compound	symmetry	system	experiment	method	result
YIn3N4 (yttrium indium nitride)	Cmmm, no. 65	-	-	MACE-MPA-0 (machine-learned potential)	minimum optical phonon frequency ω_min at the Γ point (imaginary modes negative) 92.69 cm⁻¹
TlAuAs2 (thallium gold arsenide)	P4/mmm, no. 123	-	-	PET-MAD-S 1.6 (machine-learned potential)	minimum optical phonon frequency ω_min at the Γ point (imaginary modes negative) -81.67 cm⁻¹
CuGaO2	R3m	-	-	PBEsol	minimum optical phonon frequency ω_min at the Γ point (imaginary modes negative) 67.26 cm⁻¹
NaNbS2 (sodium niobium sulfide)	P63/mmc, no. 194	-3.6% (10-10) biaxial strain	-	r2SCAN	minimum optical phonon frequency ω_min at the Γ point (imaginary modes negative) 65.32 cm⁻¹
wurtzite CdSe	P63mc	+1.5% uniaxial strain along [0001]	-	PBE+D3	minimum optical phonon frequency ω_min at the Γ point (imaginary modes negative) 27.08 cm⁻¹
zinc-blende BN	-	+3% (111) biaxial strain	unstrained BN (F-43m): electronic permittivity = 4.5; unstrained BN (cubic, F-43m): refractive index = 2.11 (at 500 nm, 298 K); unstrained BN (hexagonal layered (hBN), P63/mmc): size of the birefringence = 0.9 (single crystal, at 250 nm, optically negative, imaging spectroscopic ellipsometry)	PBEsol	minimum optical phonon frequency ω_min at the Γ point (imaginary modes negative) 944.6 cm⁻¹; ⟨ε∞⟩ 4.692; directionally averaged long-wavelength refractive index 2.166; extraordinary minus ordinary refractive index -0.049
NaBiS2 (sodium bismuth sulfide)	R-3m, no. 166	biaxially strained by -1.5% in the (0001) plane, cell otherwise fixed	-	PBE	minimum optical phonon frequency ω_min at the Γ point (imaginary modes negative) 89.99 cm⁻¹
Ba2NbTiO6 (barium niobium titanium oxide)	P4/mmm, no. 123	[100], [001] shear strain component = +6.75%	-	PBEsol	minimum optical phonon frequency ω_min at the Γ point (imaginary modes negative) 88.10 cm⁻¹
alpha-Ge3N4	-	-1.6% (0001) biaxial strain	unstrained Ge3N4 (Fd-3m): refractive index = 2.4 (Brillouin scattering combined with laser ultrasonics)	r2SCAN	minimum optical phonon frequency ω_min at the Γ point (imaginary modes negative) 116.0 cm⁻¹; ⟨ε∞⟩ 4.729; directionally averaged long-wavelength refractive index 2.175; extraordinary minus ordinary refractive index 0.024
CdMgO2 (cadmium magnesium oxide)	P3m1, no. 156	-	-	PBE	minimum optical phonon frequency ω_min at the Γ point (imaginary modes negative) 94.63 cm⁻¹
NaLiTa2O6	Cmmm	-	-	PBEsol	minimum optical phonon frequency ω_min at the Γ point (imaginary modes negative) -196.2 cm⁻¹
GaAlN2	P3m1	-2.4% biaxial strain in the (0001) plane, other dimensions held	-	PET-OMAD-S (machine-learned potential)	minimum optical phonon frequency ω_min at the Γ point (imaginary modes negative) 168.4 cm⁻¹
Sn-Bi compound SnBi	I-4m2, no. 119	-	-	PBEsol	minimum optical phonon frequency ω_min at the Γ point (imaginary modes negative) 41.47 cm⁻¹
C	-	two-dimensional crystal, uniaxial strain of -2% in the sheet plane, transverse to the shortest primitive vector	-	LCBOP (force field)	minimum optical phonon frequency ω_min at the Γ point (imaginary modes negative) 814.5 cm⁻¹
AsPPd2Sr	I4mm, no. 107	-	-	PET-MAD-S 1.6 (machine-learned potential)	minimum optical phonon frequency ω_min at the Γ point (imaginary modes negative) 56.51 cm⁻¹
Sc2O2Te	I4/mmm	-	-	PBE	minimum optical phonon frequency ω_min at the Γ point (imaginary modes negative) 49.37 cm⁻¹
O5SZr	Pnma, no. 62	-	-	SevenNet-l3i5 (machine-learned potential)	minimum optical phonon frequency ω_min at the Γ point (imaginary modes negative) -45.15 cm⁻¹
Ge2Si3Sn	P3m1, no. 156	+1.2% (0001) biaxial strain	-	LDA	minimum optical phonon frequency ω_min at the Γ point (imaginary modes negative) 56.55 cm⁻¹
In3GaSb2As2	Pmm2	-	-	PET-MAD-S 1.6 (machine-learned potential)	minimum optical phonon frequency ω_min at the Γ point (imaginary modes negative) 42.83 cm⁻¹
PbSnTe2 (lead tin telluride)	R-3m, no. 166	-	-	LAK	minimum optical phonon frequency ω_min at the Γ point (imaginary modes negative) -73.63 cm⁻¹
Br2F2Ti	Cmmm, no. 65	+1.6% (010) biaxial strain	-	MACE-MPA-0+D3(BJ) (machine-learned potential)	minimum optical phonon frequency ω_min at the Γ point (imaginary modes negative) -29.41 cm⁻¹
Sc2AlN3	Immm	+2.25% shear strain between [001] and [100]	-	PET-OMAD-S (machine-learned potential)	minimum optical phonon frequency ω_min at the Γ point (imaginary modes negative) 135.0 cm⁻¹
O2PbSSn	P4/mmm, no. 123	-	-	SevenNet-l3i5 (machine-learned potential)	minimum optical phonon frequency ω_min at the Γ point (imaginary modes negative) -153.8 cm⁻¹
InGa4P4Sb	R3m	-	-	MACE-MPA-0 (machine-learned potential)	minimum optical phonon frequency ω_min at the Γ point (imaginary modes negative) 39.76 cm⁻¹